Calculated properties

With DFT-HSE06, we obtain for CaSnF4 (P4/mmm, #123) a V/N of 15.1 A^3/atom.
Calculations on VW2MnB4 (Pmm2) with DFT-r2SCAN yield a V/N of 9.6 A^3/atom.
Measurements on Nd3GaO6 (Cmc21) find a volume of 14.77 Å³/atom (diffraction). Calculations on Nd3GaO6 (Cmc2_1, #36) with HSE06+D3 yield a V/N of 14.5 A^3/atom.
Calculations on K3AlTe3 (P2_1/c, #14) with DFT-HSE06 yield a V/N of 39.7 A^3/atom.
With DFT-r2SCAN, we obtain for SrY2S4 (Pnma, #62) a V/N of 24.6 A^3/atom.
Measurements on PdBi (P63/mmc) find a volume of 22.04 Å³/atom (diffraction). Calculations on PdBi (P21/c) with DFT-r2SCAN yield a V/N of 21.4 A^3/atom.
With DFT-r2SCAN, we obtain for CdIn10S16 (P-4m2, #115) (no spin) a V/N of 23.6 A^3/atom.
With r2SCAN0, we obtain for Ca3V2O8 (Cmce) a V/N of 13.8 A^3/atom.
Calculations on Cd2MnTe3 (Imm2, #44) with DFT-r2SCAN yield a V/N of 33.9 A^3/atom.
Calculations on Fe2CoSn3 (Cmmm, #65) with DFT-r2SCAN yield a V/N of 18.2 A^3/atom.
Calculations on ordered HgTe0.5S0.5 (R3m, #160) with r2SCAN+rVV10 yield a V/N of 30.1 A^3/atom.
Calculations on Pr4AsSe3 (I4/mmm, #139) with r2SCAN+rVV10 yield a V/N of 27.2 A^3/atom.
With r2SCAN+rVV10, we obtain for BaPb2Bi2 (R-3m, #166) a V/N of 37.8 A^3/atom.
With DFT-r2SCAN, we obtain for ThCo2Ge2 (I4/mmm, #139) a V/N of 16.7 A^3/atom.
Calculations on NaSrBP2O8 (Cc, #9) with DFT-r2SCAN yield a V/N of 13.0 A^3/atom.
Experiment gives Li2ZnSnSe4 (Pc) a volume of 24.45 Å³/atom (296 K, diffraction). With r2SCAN+rVV10, we obtain for Li2ZnSnSe4 (I-4, #82) a V/N of 24.3 A^3/atom.
Calculations on Pd2CuCd (P4/mmm) with DFT-PBEsol yield a V/N of 14.7 A^3/atom.
As measured, MgZn2 (P63/mmc) has a volume of 16.23 Å³/atom (diffraction). With r2SCAN+rVV10, we obtain for eta-MgZn2 a V/N of 15.8 A^3/atom.
Calculations on Hf3C2O (Immm, #71) with DFT-r2SCAN yield a V/N of 12.3 A^3/atom.
With DFT-r2SCAN, we obtain for Y2BiO2 (I4/mmm) a V/N of 20.2 A^3/atom.
Calculations on BaPd5 (P6/mmm, #191) with DFT-r2SCAN yield a V/N of 19.3 A^3/atom.
Calculations on Sn2Te3 (R-3, #148) with rev-vdW-DF2 yield a V/N of 37.8 A^3/atom.
Calculations on NaAgAs (Imm2, #44) with DFT-r2SCAN yield a V/N of 20.3 A^3/atom.
With r2SCAN+U, we obtain for Zn2Pd3O8 (C2/m) a V/N of 11.2 A^3/atom.
With DFT-HSE06, we obtain for Ba3Lu2O6 (I4/mmm, #139) a V/N of 18.0 A^3/atom.
With DFT-r2SCAN, we obtain for Sm3Mg4Ge4 (Immm, #71) (no spin) a V/N of 22.4 A^3/atom.
With DFT-PBEsol, we obtain for HfPdCuIn (F-43m, #216) a V/N of 16.5 A^3/atom.
Calculations on Bi25FeO40 (P23, #195) with r2SCAN+U yield a V/N of 16.3 A^3/atom.
Calculations on ThPt3B (P4mm, #99) with DFT-r2SCAN yield a V/N of 16.7 A^3/atom.
Experimentally, BaCo3(P2O7)2 (P21/c) has a volume of 11.99 Å³/atom (293 K, diffraction). With r2SCAN+U, we obtain for BaCo3(P2O7)2 (P21/c) a V/N of 12.1 A^3/atom.
With DFT-r2SCAN, we obtain for Mn12Ru17 (I-43m, #217) a V/N of 13.3 A^3/atom.
With DFT-r2SCAN, we obtain for Ta3C2 (Immm, #71) a V/N of 12.8 A^3/atom.